* rhombohedral Sc$_{4}$Pd$_{2}$AuIn (space group R-3m), point defect Ni$_{\mathrm{Pd}}$, on 1 of 8 sublattice sites: HSE DOS within ~0.4 eV of E$_{F}$ 0.507 states/eV per atom
* monoclinic Cu$_{4}$AuSn (space group C2): r²SCAN DOS within ~0.4 eV of E$_{F}$ 0.270 states/eV per atom
* (0001) hexagonal MoZn$_{3}$ surface (space group P6$_{3}$/mmc), film 15.5 angstroms in thickness: r2SCAN+D3(BJ)-ATM work function Φ 4.53 eV
* cubic Ti$_{3}$AuC (space group Pm-3m): MS-B86bl DOS within ~0.4 eV of E$_{F}$ 0.586 states/eV per atom
* LaScP$_{2}$, (11-20)-oriented slab, ~12 Å thick, indexed on the ordered crystal's axes, outermost La replaced by Y: vdW-DF3-opt1 work function Φ 4.15 eV
* orthorhombic Zr$_{3}$Ni$_{4}$Bi$_{2}$Sb$_{2}$ (space group Fmm2), point defect v$_{\mathrm{Zr}}^{×}$ (site 1 of 2), 33-atom simulation cell, with respect to the elemental phases: HSE (remark: doubtful: it includes the strain energy of another functional's geometry) formation energy E$_{f}$ 4.59 eV
* (010) monoclinic Ta$_{3}$NbV surface (space group C2/m), film 9.1 angstroms in thickness: r²SCAN surface energy γ 2.46 J/m2
* PtTeCl2, neutral Pt vacancy in a sheet, 32-atom cell: r2SCAN+D3(BJ)-ATM calculated maximum bandgap in the neighbourhood of the Fermi energy 1.040 eV, calculated HOMO-LUMO gap 1.040 eV
* γ-CsPbI$_{3}$: HSE formation enthalpy -1.22 eV atom⁻¹ [expt.: formation enthalpy = -1.117 eV/atom (solution calorimetry in DMSO)]
* (110) cubic ScHfRhCo surface (space group F-43m), film 4.5 angstroms in thickness: HISS magnetic moment per atom 0.16 μB per atom
* (11-20) trigonal MgCdZnSe$_{3}$ surface (space group P3m1), film 4.2 angstroms in thickness: HSE calculated smallest direct gap 3.354 eV
* monoclinic VAlO$_{3}$ (space group P2$_{1}$/m): vdW-DF2 (remark: not the ground state) magnetic moment per atom 0.40 μB per atom
* orthorhombic ZnAl$_{2}$O$_{4}$ (space group Cmcm): GGA-PBEsol hole effective mass (harmonic mean over directions) 1.418 mₑ, polycrystalline shear modulus in the Voigt-Reuss-Hill approximation 75.73 GPa, VRH Young's modulus 203.5 GPa, ω$_{max}$(Γ) of the simulation cell 738.4 cm⁻¹, isotropic Poisson ratio (VRH) 0.343, longitudinal sound velocity v$_{l}$ (polycrystalline) 7.966 km/s [expt.: ZnAl2O4 (Fd-3m): Young's modulus = 230 GPa (ceramic); ZnAl2O4 (gahnite, Fd-3m): shear modulus = 95.1 GPa (Voigt-Reuss-Hill average, Brillouin scattering)]
* LiPoSeS (space group F222): r²SCAN cell volume per atom 23.6 Å³ per atom
* (010) monoclinic InAl$_{2}$B$_{2}$As$_{5}$ surface (space group Cm), film 5.6 angstroms in thickness: r²SCAN surface energy γ 0.76 J/m2
* tetragonal CaRuO$_{4}$ (space group I4$_{1}$/amd), point defect Ca$_{\mathrm{i}}^{×}$, supercell of 48 atoms: N12 net μ$_{spin}$ per cell 0.000 μ_B, highest spin moment of any atom 0.952 μ_B